rhombohedral Ca2ScNbO6 [R-3], on the lattice of Sr2ScNbO6 / TPSSh / calculated smallest direct gap: 4.285 eV
CaNiS2 [Cmcm] / HSEsol (remark: doubtful) / calculated smallest direct gap: 1.124 eV
monoclinic ordered In0.25Ga0.75P0.75Sb0.25 [Pm], +2.25% shear strain between [010] and [100] / PBE0 / calculated smallest direct gap: 1.233 eV / strain energy: 1.698 meV/atom / σ_shear: 1.022 GPa
MgPbSeS [P1] / HISS / calculated smallest direct gap: 2.702 eV / hole effective mass (harmonic mean over directions): 0.764 m_0
rhombohedral ordered MgS0.5Te0.5 [R3m], +3% shear strain between [1-100] and [0001] / DFT-HSE06 / calculated smallest direct gap: 2.317 eV
rhombohedral ordered Cd0.8Hg0.2S0.6Te0.4 [R3m], +2.25% shear strain between [11-20] and [1-100] / DFT-HSE06 / calculated smallest direct gap: 0.289 eV / strain energy: 1.022 meV/atom / σ_shear: 0.472 GPa
orthorhombic KAlSeTe [I2_12_12_1], on the lattice of AgAlSeTe / SOGGA / calculated smallest direct gap: 2.133 eV
tetragonal Zn3S2Te [I-4m2], +3.6% biaxial strain in the (001) plane, other dimensions held / r2SCANh / calculated smallest direct gap: 2.034 eV
Cd4S3Te [Cm], -1.5% uniaxial strain along [100] / DFT-HSE06 / calculated smallest direct gap: 1.343 eV / strain energy: 0.926 meV/atom / axial stress under uniaxial loading (tensile positive): -0.706 GPa
zinc blende ZnS [F-43m] / mTASK / calculated smallest direct gap: 4.116 eV [lab value: band gap = 3.84 eV (β, zincblende)]
monoclinic HfSSe [P2_1/m] / DD-r2SCANH / calculated smallest direct gap: 1.822 eV
LiBeAs [P4/nmm], +3% biaxial strain in the (100) plane, other dimensions held / GW (G₀W₀@PBE) / calculated smallest direct gap: 1.766 eV
orthorhombic Na2AgCl3 [Immm], +2% biaxial strain in the (001) plane, other dimensions held / PBE0 / calculated smallest direct gap: 5.142 eV / strain energy: 3.587 meV/atom / average in-plane stress (tensile positive): 1.228 GPa
Ga2Al2BAs5 [R3m], +1.5% biaxial strain in the (10-10) plane, other dimensions held / DFT-r2SCAN / calculated smallest direct gap: 0.322 eV
trigonal Sn2PtSSe5 [P3m1], at 4 GPa / DFT-HSE06 / calculated smallest direct gap: 1.593 eV
wolframite-type scandium niobate, +3% biaxial strain in the (001) plane / DFT-HSE06 / calculated smallest direct gap: 5.130 eV [lab value: ScNbO4 (P2/c): optical gap = 4.8 eV (from a fit with excitons, not a Tauc plot, at room temperature, by diffuse reflectance, on a powder)]
Pb2LaNbO6 [I4/m] / DFT-HSE06 / calculated smallest direct gap: 2.969 eV
rhombohedral ordered In0.5Ga0.5S [R3m], +0.5% uniaxial strain along [0001] / DFT (LDA) / calculated smallest direct gap: 0.940 eV
monoclinic barium bismuthate [C2/m] / DFT-HSE06 / calculated smallest direct gap: 2.031 eV
Ag2HgGeSSe3 [Cm] / HLE16 / calculated smallest direct gap: 0.792 eV
orthorhombic SiSSe [Cmmm] / rev-vdW-DF2 / calculated smallest direct gap: 1.915 eV
orthorhombic Sr2Y2CuAgSe6 [Amm2] / DFT-HSE06 / calculated smallest direct gap: 2.277 eV
rhombohedral ordered PbS0.5Se0.25Te0.25 [R3m] / DFT-HSE06 / calculated smallest direct gap: 0.794 eV
Ga4C3 [R-3m], +1.6% biaxial strain in the (0001) plane, other dimensions held / GW (G₀W₀@r2SCAN) / calculated smallest direct gap: 1.843 eV